DFT-PBEsol predicts that Ca4CCl4 in I4/mmm, no. 139 has an atomic volume of 21 Å^3/atom.
In the lab, Sn (Fd-3m) at ambient pressure shows a volume of 34.19 Å³/atom (diffraction). RPBE gives gray tin (Sn) (at 6 GPa) an atomic volume of 33 Å^3/atom.
PET-OMat-S (machine-learned potential) predicts that TiV2NbO8 in C2/m, no. 12 (-0.5% biaxial strain in the (010) plane) has an atomic volume of 11 Å^3/atom.
MACE-MPA-0 (machine-learned potential) gives LiAg2 in Fd-3m, no. 227 (-1% biaxial strain in the (001) plane) an atomic volume of 20 Å^3/atom.
DFT-PBE gives ZrTaSiN in R3m an atomic volume of 15 Å^3/atom.
DFT-PBEsol predicts that MgFeO3 in R-3, no. 148 (-2% uniaxial strain along [0001]) has an atomic volume of 9 Å^3/atom.
DFT-PBEsol gives InPbSi in P63/mmc an atomic volume of 24 Å^3/atom.
rev-vdW-DF2 gives GeBiSbTe4 in R3m, no. 160 (+1.6% uniaxial strain along [1-100]) an atomic volume of 31 Å^3/atom.
DFT-PBE gives Nb3N5 in Cmcm, no. 63 (+2.4% uniaxial strain along [100]) an atomic volume of 13 Å^3/atom.
GFN1-xTB (tight binding) gives InGa2N3 in P3m1, no. 156 (+1% biaxial strain in the (0001) plane) an atomic volume of 14 Å^3/atom.
In experiments on NbO2 (I41/a) at ambient pressure, the volume is 11.59 Å³/atom (diffraction). PET-OMAD-S (machine-learned potential) gives NbO2 in I41/amd, no. 141 (at 9 GPa) an atomic volume of 11 Å^3/atom.
SevenNet-0 (machine-learned potential) predicts that Mg2Ge2N3Cl3 in R3 (+2.4% biaxial strain in the (10-10) plane) has an atomic volume of 16 Å^3/atom.